Calculated properties

Compound, Symmetry, System, experiment, Functional, Volume [A^3/atom]
Ir3Cu5, Cmm2, -, -, GGA-PBEsol, 12.7
HfTaNb2N4, P3m1, -, -, PET-MAD-S 1.6 (machine-learned potential), 11.1
GaB5N6, P-62m, -2.4% biaxial strain parallel to (11-20), -, SevenNet-0+D3(BJ) (machine-learned potential), 9.9
wurtzite BeTe, P63mc, -, -, GGA-PBE, 22.5
HfTiNbN3, P-3m1, -1.5% uniaxial deformation along [0001], -, PET-OMat-S (machine-learned potential), 10.7
PHF2, P212121, -2.25% biaxial strain parallel to (001), -, PET-OMat-S+D3(BJ) (machine-learned potential), 12.4
ZrNb4VN6, P3m1, -, -, GGA-PBEsol, 10.4
In2GaAlAs4, R3m, -, -, GGA-PBEsol, 25.5
hexagonal lithium antimonide, P63/mmc, -, volume = 19.88 Å³/atom (diffraction), GGA-PBEsol, 19.4
AgCu2Al, P3m1, -, -, EAM (force field), 14.6
Ti2SeS, P-6m2, -, -, r²SCAN, 16.0
AlCl3 (aluminium chloride), C2/m, -1% uniaxial deformation along [010], unstrained AlCl3 (C2/m): volume = 22.09 Å³/atom (diffraction), PBE+D3(BJ), 22.2
TaSnS3Se, P3m1, -, -, PBE+D3(BJ), 20.7
AlB5N6, P3m1, -2% uniaxial deformation along [1-100], -, PET-OMat-S+D3(BJ) (machine-learned potential), 6.5
CuAlCl4 (copper(I) tetrachloroaluminate), Cmmm, P = 6 GPa, "CuAlCl4 (Pna21) at ambient pressure: volume = 25.06 Å³/atom (293 K, diffraction)", MACE-MPA-0 (machine-learned potential), 19.0
TiSi (titanium monosilicide), Cmmm, -1% biaxial strain parallel to (010), -, optB86b-vdW, 14.4